First-principles data

Q: What does r2SCAN meta-GGA give for hexagonal YAlO3?
A: The hole eff. mass (directional harmonic avg.) is 1.223 mₑ.

Task: estimate the PBE+D3(BJ) result for Hf3Zr2S5Te5 (space group P3m1) (+0.5% (0001) biaxial strain).
Answer: mean atomic volume 25.3 A^3/atom

Task: estimate the GGA-PBE result for c-BN (at a pressure of 4.5 GPa).
Answer: cell length a 3.609 Å, density 3.506 g/cm^3 and average nearest-neighbour interatomic distance 1.563 Å
Experiment gives BN (cubic (β), F-43m) at ambient pressure a density of 3480 kg/m³, or 3.48 g/cm³. Experiment gives BN (zincblende, F-43m) at ambient pressure a = 3.62 Å (298 K).

Task: estimate the TPSS result for CrFe3O6 (space group R3).
Answer: maximum local spin moment 3.758 μ_B

Task: estimate the SevenNet-0 (machine-learned potential) result for ZrOTe (space group I-4m2).
Answer: mean atomic volume 23.2 A^3/atom

Task: estimate the GGA-PBE result for LaFeNi4 (space group P-6m2).
Answer: DOS near E_F (about ±0.2 eV) 0.961 states/eV per atom, spin polarisation near the Fermi level -58.13 % and maximum local spin moment 2.550 μ_B
As measured, LaFeNi4 (alloy, P6/mmm) has an ordered moment of 2.11 μB (for Fe, 20 K, neutron powder diffraction).

Q: What does r2SCAN meta-GGA give for TiNb3Ru6Al2 (space group P-3m1)?
A: The cell length a is 4.363 Å, the c-axis lattice parameter is 10.74 Å, the density is 9.257 g/cm^3 and the average nearest-neighbour interatomic distance is 2.662 Å.

Task: estimate the r2SCAN meta-GGA result for epsilon-Ti2N (space group P42/mnm) (-0.8% biaxial strain in the (001) plane).
Answer: strain component in the direction normal to (001) 0.389 %

Q: What does SevenNet-l3i5 (machine-learned potential) give for YAlGa4N6 (space group Cm)?
A: The minimum optical phonon frequency ω_min at the Γ point (imaginary modes negative) is 131.0 cm-1.

Q: What does PET-OMAD-S (machine-learned potential) give for VSi (space group Cmmm) (lattice fixed to that of TiSi)?
A: The minimum optical phonon frequency ω_min at the Γ point (imaginary modes negative) is 129.1 cm-1.

Task: estimate the GGA-PBEsol result for a sheet of FeCoO4.
Answer: workfunction 7.44 eV

Task: estimate the PET-OMAD-S (machine-learned potential) result for 24R-SiC.
Answer: mean atomic volume 10.3 A^3/atom
Experimentally, it has a volume of 10.37 Å³/atom (24-layer polytype, diffraction).